Computed values

Task: estimate the rev-vdW-DF2 result for HgSbP in R3m.
Answer: V/N 28.0 Å3/atom

Task: estimate the r2SCAN meta-GGA result for HfZn in Pm$\bar{3}$m.
Answer: V/N 17.6 Å3/atom

Q: What does r2SCAN meta-GGA give for spinel CoFe2O4 in Fd-3m?
A: The V/N is 10.5 Å3/atom.

Task: estimate the r2SCAN+rVV10 result for Hf$_{2}$ReAg in P4/mmm.
Answer: V/N 18.4 Å3/atom

Q: What does r2SCAN+rVV10 give for Hg$_{5}$Te$_{4}$Se in I$\bar{4}$?
A: The V/N is 33.5 Å3/atom.

Task: estimate the HSE06 hybrid DFT result for CeSiBO$_{5}$ in P3$_{1}$.
Answer: V/N 11.3 Å3/atom
As measured, CeSiBO5 (P31) has a volume of 11.34 Å³/atom (diffraction).

Task: estimate the r2SCAN meta-GGA result for DyRu2B in Pnma.
Answer: V/N 14.8 Å3/atom

Task: estimate the r2SCAN meta-GGA result for Y$_{5}$SbSe$_{4}$ in Immm.
Answer: V/N 25.1 Å3/atom